{"compound": "rhombohedral Hg5S3Se2", "space_group": "R3m", "system": "+2% biaxial strain in the (0001) plane", "method": "LDA", "computed Eg [eV]": 0.00}
{"compound": "monoclinic Al2GaAs2P", "space_group": "Cm", "method": "HSE06@PBE", "computed Eg [eV]": 2.12}
{"compound": "orthorhombic titanium cobalt palladium germanide Ti3CoPd2Ge3", "space_group": "Amm2", "method": "PBEsol", "computed Eg [eV]": 0.00}
{"compound": "trigonal titanium sulfide TiS2", "space_group": "P-3m1", "system": "+3% biaxial strain in the (0001) plane, other dimensions held", "method": "r2SCAN+rVV10", "computed Eg [eV]": 0.33, "experiment": "unstrained TiS2 (CdI2 type, P-3m1): band gap 0.3 eV (single crystal)"}
{"compound": "monoclinic sodium silver indium sulfide NaAgIn2S4", "space_group": "C2/m", "method": "PBEsol", "computed Eg [eV]": 0.84}
{"compound": "PbCl2-type BaI2", "system": "+1.5% biaxial strain in the (001) plane", "method": "PBE0@PBE", "computed Eg [eV]": 5.24}
{"compound": "h-BN", "method": "GW (G₀W₀@PBE)", "computed Eg [eV]": 4.89, "experiment": "band gap 5.9 eV (hexagonal)"}
{"compound": "trigonal Hg3SeTe2", "space_group": "P3m1", "method": "PBEsol+D3", "computed Eg [eV]": 0.00}
{"compound": "AlB3N4", "space_group": "Pmm2", "system": "at 8 GPa", "method": "HSE06", "computed Eg [eV]": 3.44}
{"compound": "α-PbCsI3", "method": "PBEsol0", "computed Eg [eV]": 2.48}
{"compound": "tetragonal ZrHf2CN2", "space_group": "I4mm", "method": "PBE", "computed Eg [eV]": 0.00}
{"compound": "ZrNCl", "system": "two-dimensional crystal, -1.2% biaxial strain in its plane", "method": "HSE06@PBE", "computed Eg [eV]": 3.27}
{"compound": "tetragonal ZrHfGe2O8", "space_group": "I-4m2", "system": "-3% biaxial strain in the (001) plane", "method": "PBE0@PBE", "computed Eg [eV]": 6.96}
{"compound": "monoclinic Al3PAsSb", "space_group": "Cm", "method": "HSE06", "computed Eg [eV]": 1.53}
{"compound": "Rh", "system": "at 5 GPa", "method": "r2SCAN", "computed Eg [eV]": 0.00, "experiment": "Rh (Fm-3m) at ambient pressure: band gap 0 eV (a metal, no gap)"}
{"compound": "monoclinic vanadium platinum telluride VPtTe4", "space_group": "P2/m", "method": "PBE", "computed Eg [eV]": 0.00}